Crystal & Space group & System & Method & Remark & Result & expt. \\
\hline
triclinic K$_{2}$Mn(SO$_{4}$)$_{2}$·2H$_{2}$O & P-1, No. 2 & - & r2SCAN & - & formation energy from the elements -1.6 eV/atom & K2Mn(SO4)2(H2O)2 (phase not stated): formation enthalpy = -743.7 kcal/mol (298 K) \\
monoclinic Al$_{2}$Mo$_{3}$O$_{12}$ & - & - & r2SCAN & - & a 15.445 Å; lattice parameter b 9.054 Å; unit-cell parameter c 15.405 Å; lattice parameter β 109.15 deg & - \\
rhombohedral TlBiTe$_{2}$ & R-3m, No. 166 & - & SCAN & - & formation energy from the elements -0.3 eV/atom & - \\
β-Mg$_{2}$Si & - & - & r2SCAN+rVV10 & - & transverse optical phonon frequency at the Γ point 287 cm^-1 & zone-centre TO phonon = 271 cm⁻¹ (300 K, dispersive Fourier reflection spectroscopy) \\
hexagonal YInO$_{3}$ & P6$_{3}$cm, No. 185 & - & PBE & - & ε$_{s}$ 14 & static permittivity = 10 (295 K, impedance spectroscopy) \\
red bronze KMo$_{3}$O$_{9}$ & C2/m, No. 12 & - & rVV10 & - & net magnetic moment μ 0.0 μB per atom & - \\
CoB & Pnma & - & r2SCAN+D4 & - & volume per atom 7 A^3/atom & volume = 7.86 Å³/atom (diffraction) \\
orthorhombic Sb$_{2}$Se$_{3}$ & - & - & r2SCAN & - & volume per atom 29 A^3/atom & volume = 27.09 Å³/atom (diffraction) \\
delafossite CuGaO2 & R-3m & - & MS2 & - & volume per atom 11 A^3/atom & volume = 11.32 Å³/atom (diffraction) \\
monoclinic Sn$_{2}$P$_{2}$Se$_{6}$ & P2$_{1}$/c, No. 14 & - & B3LYP & it relaxed far from the starting structure & volume per atom 31 A^3/atom & volume = 25.23 Å³/atom (diffraction) \\
hexagonal La2O3 & P-3m1 & - & B3LYP & - & calculated min. direct gap 5.82 eV & La2O3 (C-form, Ia-3): optical gap = 5.6 eV (film, onset of strong absorption, UV absorption edge) \\
Bi2Fe4O9 & Pbam & on the r2SCAN+U structure & r2SCAN0 & - & calculated E$_{g}$ 5.0 eV & optical gap = 2.13 eV (mullite-type, powder, direct transition, calcined above 873 K, diffuse reflectance) \\
monoclinic CrCl$_{3}$ & C2/m, No. 12 & - & rVV10 & - & volume per atom 22 A^3/atom & CrCl3 (P3212): volume = 22.60 Å³/atom (diffraction) \\
D88 Zr$_{5}$Si$_{3}$ & - & - & PBEsol & - & volume per atom 19 A^3/atom & volume = 18.71 Å³/atom (diffraction) \\
chalcopyrite CuAlS2 & I-42d & - & revTPSS & - & single-crystal elastic constant C33 116 GPa; single-crystal elastic constant C44 44.8 GPa; single-crystal elastic constant C66 44.8 GPa & - \\
wurtzite ZnS & P63mc & on the r2SCAN structure & B3LYP & - & calculated E$_{g}$ 3.7 eV & band gap = 3.91 eV (2H, 2 K, gap at Gamma) \\
α-BeCl$_{2}$ & Ibam, No. 72 & - & r2SCAN & - & volume per atom 24 A^3/atom & volume = 22.58 Å³/atom (diffraction) \\
Rh & - & - & revPBE+D3 & - & single-crystal elastic constant C33 467 GPa; single-crystal elastic constant C44 218 GPa; single-crystal elastic constant C66 218 GPa & C44 = 184 GPa (single crystal) \\
orthorhombic BiMg$_{2}$VO$_{6}$ & Pnma, No. 62 & - & BLYP & - & ion-clamped dielectric constant 3.86 & - \\
Mo2S3 & P21/m & - & r2SCAN-L & - & formation energy from the elements -0.8 eV/atom & formation enthalpy = -387 kJ/mol (298 K) \\
NaLiHSiB3O8 & P21/c & - & r2SCAN+rVV10 & - & single-crystal elastic constant C33 134 GPa; single-crystal elastic constant C44 35.8 GPa; single-crystal elastic constant C66 31.2 GPa & - \\
tremolite Ca$_{2}$Mg$_{5}$Si$_{8}$O$_{22}$(OH)$_{2}$ & - & - & RPBE & - & volume per atom 12 A^3/atom & volume = 11.03 Å³/atom (diffraction) \\
rocksalt RbF & Fm-3m, No. 225 & - & r2SCAN+D4 & - & formation energy from the elements -2.9 eV/atom & formation enthalpy = -557.7 kJ/mol (298 K) \\
monoclinic NiP$_{2}$ & - & - & BEEF-vdW & - & volume per atom 15 A^3/atom & volume = 14.59 Å³/atom (diffraction) \\